Simulation summary

| Formula | Space group | Case | Functional | Remark | Result | measured |
|---|---|---|---|---|---|---|
| CoNi$_3$Si$_4$ | Pm, no. 6 | - | GGA-PBE | - | volume 12.1 Å³/atom | - |
| AlB$_7$N$_8$ | Cm, no. 8 | (001) plane strained biaxially by +3% | GGA-PBE | - | energy relative to the unstrained cell 28.30 meV/atom; mean in-plane stress, positive in tension 22.39 GPa | - |
| BaMnZn$_2$ | P4/mmm, no. 123 | AFM stacking of FM (100) layers | GGA-PBE | - | density 6.067 g/cm³; mean distance to the nearest neighbour 2.824 Å | - |
| Cd3Zn5 | Pmm2 | - | PET-MAD-S 1.6 (machine-learned potential) | doubtful: it relaxed to a cell whose proportions differ from the given one's by over 8% | lowest optical phonon at the zone centre (negative if imaginary) 43.61 cm⁻¹ | - |
| Mg$_3$Zn$_5$O$_8$ | Pm, no. 6 | +2.25% [001]/[010] shear strain | PBE0@PBE | - | calculated band gap 4.00 eV | - |
| MgZnPb$_2$Sb$_4$ | I$\bar{4}$, no. 82 | - | MACE-MPA-0 (machine-learned potential) | without LO-TO splitting | highest zone-center phonon 263 cm-1 | - |
| In$_5$P$_2$As$_2$Sb | R3m, no. 160 | - | DFT-LDA | - | volume 27.6 Å³/atom | - |
| Sr2CuO2I2 | - | sheet, +1% biaxial strain in its plane | GGA-PBE | - | mean distance to the nearest neighbour 2.601 Å; height between the outermost atoms 6.825 Å; shortest distance from I to its first shell of neighbours 3.386 Å; longest distance from I to its first shell of neighbours 3.412 Å | - |
| WMo$_4$As$_3$P$_2$ | Cm, no. 8 | (010) plane strained biaxially by -2% | GGA-PBE | - | density of states within about 0.2 eV of the Fermi level 0.455 states/eV per atom; energy relative to the unstrained cell 15.90 meV/atom; mean in-plane stress, positive in tension -7.986 GPa | - |
| K$_2$RbBiCl$_6$ | Fm$\bar{3}$m, no. 225 | at 4.5 GPa | LAK | - | calculated band gap 3.96 eV | - |
| As$_5$P$_3$O$_{12}$ | P1, no. 1 | - | r2SCAN+D3(BJ) | doubtful: it includes the strain energy of another functional's geometry | formation energy -1.46 eV/atom | - |
| SiGeO$_4$ | Cmmm, no. 65 | - | SCAN | - | volume 8.5 Å³/atom | - |
| B2 PdIn | - | at 10 GPa | GGA-PBE | - | density of states within about 0.2 eV of the Fermi level 0.334 states/eV per atom; mean Fermi velocity 10.75 10⁵ m/s | - |
| Lu$_2$GaAlO$_6$ | Cm, no. 8 | - | SevenNet-0+D3(BJ) (machine-learned potential) | - | lowest optical phonon at the zone centre (negative if imaginary) 30.04 cm⁻¹ | - |
| In3AlN4 | P-43m | - | revPBE | - | formation energy -0.22 eV/atom | - |
| MgZnO$_2$ | P4/mmm, no. 123 | - | GW (G₀W₀@PBE) | - | calculated smallest direct gap 4.806 eV | MgZnO2 (alloy, P63mc): band gap = 4.5 eV (film) |